Simulation summary

Experiment gives unstrained La2O3 (Ia-3) a volume of 18.62 Å³/atom (diffraction). Within PET-OMat-S (machine-learned potential), hexagonal La2O3 (biaxially strained by +0.75% in the (10-10) plane) is found to have a volume per atom of 16.7 Å3/atom. Within PET-OMat-S (machine-learned potential), Pt2Ni2GeSi3 in P4mm, #99 (biaxially strained by -1% in the (001) plane) is found to have a volume per atom of 13.6 Å3/atom. Within PBEsol, Pt3NiGeSi3 in Pm, #6 (uniaxial strain ε = -2% along [100]) is found to have a volume per atom of 14.4 Å3/atom. Fe2PtPd3Ni2 in Amm2 (+2.4% uniaxial strain along [010]) was studied in EAM (force field), where its volume per atom equals 13.1 Å3/atom. Rb4Si2GeCS2 in Cm, #8 was studied in PBEsol+D3(BJ), where its volume per atom equals 25.6 Å3/atom. KSn2NF2 in P-6m2 (at 2 GPa) was studied in rev-vdW-DF2, where its volume per atom equals 17.7 Å3/atom. HfMoN2 in P-3m1 was studied in PET-OMAD-S (machine-learned potential), where its volume per atom equals 10.7 Å3/atom. SnSiO4 in P-3m1, #164 was studied in PBEsol, where its volume per atom equals 22.1 Å3/atom.